Simulation summary

LDA run on Sb3GaSe4Te2, sheet (remark: doubtful) finished: electron affinity (EA) = 4.68 eV
PBEsol run on titanium monoaluminide [Pmmm], (110) slab, 7.1-Å-thick slab finished: N(E) within ~0.2 eV of EF = 1.108 states/eV per atom
PBE run on HgZn₅S₃Se₃ [P3m1], As-for-S substitution (As_S) (next to 3 Hg and 1 Zn), 1 of 9 replaced finished: ΔE_sub = 1.48 eV
PET-OMat-S (machine-learned potential) run on Ga₂AuBi₃ [P6/mmm] finished: atomic volume = 26.3 Å³ per atom
PET-OMAD-S (machine-learned potential) run on ordered Ta₀.₅Nb₀.₅WO₄ [Cmm2], (010) slab, 7.0-Å-thick slab finished: surface formation energy = 1.43 J/m2
MACE-MPA-0 (machine-learned potential) run on Al2CO [P-6m2], (11-20) surface, 5.2 Å film finished: surface formation energy = 1.31 J/m2
PBE run on Li₂CdCl₄ [Fd3̄m] finished: harmonic average of the effective mass of holes over crystal directions = 1.520 m_0, VRH shear modulus G = 10.23 GPa, aggregate Young's modulus Y (VRH) = 27.54 GPa, elastic constant C11 = 35.86 GPa, elastic constant C12 = 26.74 GPa, elastic constant C44 = 17.42 GPa
optB88-vdW run on ordered W₀.₅Mo₀.₅Se₂ [P6̄m2], neutral Se vacancy (V_Se) (next to 3 W), -1.6% biaxial strain in the (0001) plane, 24-atom supercell finished: calculated widest band gap in the vicinity of the Fermi level = 0.672 eV, calculated HOMO-LUMO gap = 0.672 eV; vs measured: W0.5Mo0.5Se2 (monolayer, P63/mmc): optical gap = 1.57 eV (monolayer, 300 K, photoluminescence)
PBEsol run on In₅Sb₄Bi [Imm2], (100) slab, 9.3-Å-thick slab finished: electron affinity (EA) = 3.87 eV
PBE+D3(BJ) run on InGaSbAs [R3m], (11-20) surface, 4.3 Å film finished: electron affinity (EA) = 3.70 eV
PBE run on ordered Mg₀.₅Zn₀.₅O [P4̄m2], (001) biaxial strain, ε∥ = +2% finished: length of lattice vector a = 3.350 Å, unit cell dimension c = 4.406 Å
r2SCAN run on AgCu₅Sn₂ [Pmm2], Cd-for-Sn substitution (Cd_Sn) (site 1 of 2), doped with 12.5% cadmium finished: length of lattice vector a = 4.324 Å, lattice constant b = 5.732 Å, unit cell dimension c = 4.787 Å, doped-site bond distance d_avg, averaged over the 12 nearest neighbours = 2.814 Å, ΔV/V (per-atom volumes) = -0.543 %
Stillinger-Weber (force field) run on ordered Hg₀.₅Zn₀.₅Se₀.₁₂₅S₀.₃₇₅Te₀.₅ [Pm] finished: atomic volume = 26.3 Å³ per atom
LDA run on Y₂Sc₃N₅ [C2/m], (100) slab, 19.1-Å-thick slab (remark: doubtful: it includes the strain energy of another functional's geometry) finished: surface formation energy = 3.24 J/m2
r2SCAN+D4 run on BiInSe₂Te [R3m], 2D sheet, layer count 3 (remark: doubtful) finished: electron affinity (EA) = 5.08 eV
PBEsol run on C49 titanium disilicide [Cmcm], (001) slab, 3.6-Å-thick slab (remark: doubtful) finished: N(E) within ~0.2 eV of EF = 0.673 states/eV per atom
HSE06@PBE run on lanthanum oxide iodide [P4/nmm] finished: calculated direct band gap = 5.167 eV; vs measured: band gap = 4.82 eV (powder, diffuse reflectance)
r2SCAN+rVV10 run on Pb₃Sn₃S₃TeSe₂ [Cm] (remark: doubtful) finished: CBM effective mass = 0.34 m_0
PBE run on NaCl-type lanthanum monoarsenide, (110) slab, 11.0-Å-thick slab finished: average nearest-neighbor distance = 3.016 Å, extent of the slab's atomic coordinates along the surface normal = 8.665 Å, minimum distance between any two atoms = 2.958 Å
EAM (force field) run on TiMo6 [C2/m] finished: atomic volume = 15.9 Å³ per atom
rev-vdW-DF2 run on palladium(II) selenite [P2₁/m], 2D sheet, 1 ML finished: harmonic average of the effective mass of holes over crystal directions = 2.039 m_0
LDA run on HfSn₂Se₆ [C2/m], 2D sheet, layer count 2 finished: E_vac − E_VBM = 6.01 eV
HSE06 run on monoclinic caustic soda, (110) slab, 9.4-Å-thick slab finished: calculated direct band gap = 4.294 eV
LDA run on bcc indium metal, (111) slab, 10.7-Å-thick slab finished: electron work function = 4.05 eV; vs measured: In (tetragonal, In type, I4/mmm): work function = 4.08 eV